{"compound": "IrPtSnSiSb", "space_group": "#4", "method": "r2SCAN+rVV10", "volume [Å³ per atom]": 19.4}
{"compound": "NaMoRe2O6", "space_group": "P-1", "system": "no spin", "method": "r²SCAN", "volume [Å³ per atom]": 10.7}
{"compound": "ScAgC", "space_group": "#123", "method": "r²SCAN", "volume [Å³ per atom]": 14.7}
{"compound": "Ti2Ge2O5", "space_group": "Pnma", "method": "r2SCAN+U", "volume [Å³ per atom]": 13.9}
{"compound": "MnRu₄", "space_group": "#166", "method": "r²SCAN", "volume [Å³ per atom]": 13.5}
{"compound": "MgMnVO4", "space_group": "Imma", "method": "r2SCAN+U", "volume [Å³ per atom]": 10.9}
{"compound": "SrLaFeMoO6", "space_group": "P21", "method": "r2SCAN+U", "volume [Å³ per atom]": 12.5}
{"compound": "CuFeRh2O5", "space_group": "P-6m2", "method": "r2SCAN+U", "volume [Å³ per atom]": 11.3}
{"compound": "LuVGe", "space_group": "I4/mmm", "method": "r²SCAN", "volume [Å³ per atom]": 19.3}
{"compound": "Mn₂HTeBr", "space_group": "#5", "method": "r2SCAN+rVV10", "volume [Å³ per atom]": 23.1}
{"compound": "HfAl₄GeSb", "space_group": "#25", "method": "r²SCAN", "volume [Å³ per atom]": 21.4}
{"compound": "HfSiF8", "space_group": "P21", "method": "r2SCAN+rVV10", "volume [Å³ per atom]": 13.7}
{"compound": "Sc₂IrO₅", "space_group": "#15", "method": "HSE", "volume [Å³ per atom]": 11.7}
{"compound": "Sc₂O₃", "space_group": "#70", "system": "spin-unpolarized", "method": "r²SCAN", "volume [Å³ per atom]": 12.7, "expt.": "Sc2O3 (Ia-3): volume = 11.80 Å³/atom (diffraction)"}
{"compound": "Fe₇Ga₄Al₄", "space_group": "#215", "method": "GGA-PBEsol", "volume [Å³ per atom]": 12.1}
{"compound": "BaCoN", "space_group": "#63", "method": "r²SCAN", "volume [Å³ per atom]": 20.6}